| Crystal | Space group | Functional | Bulk modulus [GPa] | experiment |
|---|---|---|---|---|
| B1 hafnium nitride | - | AM05 | 286 | bulk modulus 306 GPa (rock salt) |
| Bi3AlO6 | R3 | SevenNet-0 (machine-learned potential) | 83 | - |
| hexagonal SiGe | P63/mmc | GFN1-xTB (tight binding) | 105 | - |
| tetragonal Al3As2Sb | I-4m2 | GGA-PBE | 60 | - |
| monoclinic TaNbSb2 | Cm | PET-OMat-S (machine-learned potential) | 131 | - |
| cubic silver (Ag) | Fm-3m | optB86b-vdW | 108 | bulk modulus 105 GPa (adiabatic) |
| orthorhombic In3GaAs4 | Amm2 | PET-OMat-S (machine-learned potential) | 50 | - |
| rhombohedral MgAg | R-3m | SevenNet-0 (machine-learned potential) | 54 | MgAg (beta', Pm-3m): bulk modulus 67.6 GPa (single crystal, 150 K, from single-crystal elastic constants) |
| t-zirconia | - | GGA-PBE | 148 | ZrO2 (phase not stated): bulk modulus 212 GPa |
| orthorhombic W2SO9 | Cmmm | PET-OMat-S (machine-learned potential) | 160 | - |
| Ba2TiPbO6 | P4/mmm | SevenNet-l3i5 (machine-learned potential) | 120 | - |
| zinc-blende indium phosphide | F-43m | r²SCAN | 69 | bulk modulus 71 GPa (from measured elastic constants) |
| cubic PbGe | F-43m | RPBE | 30 | - |
| orthorhombic Ge3SSe2 | Immm | GGA-PBEsol | 68 | - |
| rhombohedral InAlS3 | R32 | SevenNet-l3i5 (machine-learned potential) | 84 | - |
| monoclinic HfRu2NiSi4 | Pm | PET-OMat-S (machine-learned potential) | 160 | - |